1. (001) Ni<sub>2</sub>Pd<sub>4</sub>Ag surface (space group I4/mmm): r2SCAN surface energy 1.31 J/m2
2. ZrVGe<sub>2</sub> (space group Cmmm): r2SCAN volume 16.7 Å³/atom
3. Cu<sub>2</sub>O(SO<sub>4</sub>) (copper oxysulfate) (space group Fddd): r2SCAN+U volume 11.1 Å³/atom; vs experimental value: Cu2O(SO4) (C2/m): volume = 11.94 Å³/atom (diffraction)
4. Mg2FeGaMo2O8 (space group Imm2): r2SCAN+U largest atomic moment 3.77 μB, magnetisation 0.00 T, lead of parallel spins over the best other order -225 meV per magnetic atom
5. Bi<sub>3</sub>GaSe<sub>6</sub> (space group P2<sub>1</sub>/m): r2SCAN+rVV10 volume 29.0 Å³/atom
6. K<sub>2</sub>SiC<sub>23</sub>N(PF<sub>6</sub>)F<sub>6</sub> (space group P1): r2SCAN+rVV10 energy above competing phases 35 meV/atom
7. NaVTcO<sub>5</sub> (space group C2/c): r2SCAN volume 12.7 Å³/atom
8. Sc<sub>2</sub>Mn<sub>3</sub>Si (space group P6<sub>3</sub>/mmc): r2SCAN formation energy -0.37 eV/atom
9. NiTiMoO<sub>6</sub> (space group P-31c): r2SCAN+U calculated band gap 1.78 eV
10. (10-11) BC<sub>3</sub>N surface (space group R3m): r2SCAN (remark: may be polar) surface energy 4.53 J/m2
11. CrSn<sub>2</sub>O<sub>6</sub> (space group P-42<sub>1</sub>m): r2SCAN+U+rVV10 volume 11.2 Å³/atom
12. KFeBr3 (space group Pnma, orthorhombic): r2SCAN+U+rVV10 calculated band gap 3.26 eV
13. TiPd<sub>2</sub>Cu (space group P4/mmm): LDA formation energy -0.42 eV/atom
14. LaMg<sub>3</sub>InAs<sub>4</sub> (space group R3m): r2SCAN+rVV10 volume 25.9 Å³/atom
15. CuZr2MoN4 (space group P1): r2SCAN formation energy -1.12 eV/atom
16. Cu3Sb2 (space group P4/nmm): r2SCAN+rVV10 net magnetic moment 0.00 μB/atom
17. Mn13Pd7As (space group Imm2): r2SCAN density 8.18 g/cm³, cohesive energy 3.87 eV/atom, states at Fermi level 0.56 per eV per atom
18. B28C3 (space group P1): r2SCAN volume 7.2 Å³/atom
19. Ba<sub>2</sub>CrMn<sub>3</sub>P<sub>4</sub> (space group P4<sub>2</sub>/mcm): r2SCAN volume 21.1 Å³/atom
20. In<sub>6</sub>O<sub>8</sub>(O<sub>2</sub>) (space group P2<sub>1</sub>/c): r2SCAN volume 12.5 Å³/atom
21. Ca<sub>2</sub>NiMoO<sub>6</sub> (space group P2<sub>1</sub>/c): r2SCAN calculated least direct gap 1.99 eV
22. Ga<sub>2</sub>MoO<sub>6</sub> (space group Pbcn): r2SCAN density 5.86 g/cm³, energy above competing phases 51 meV/atom, cohesive energy 5.18 eV/atom
23. Cu<sub>2</sub>GaAl<sub>3</sub>P<sub>2</sub>Se<sub>4</sub> (space group C2): r2SCAN+rVV10 formation energy -0.68 eV/atom
24. HfFe<sub>11</sub>Co<sub>4</sub>Be<sub>32</sub> (space group F-43m): r2SCAN formation energy -0.22 eV/atom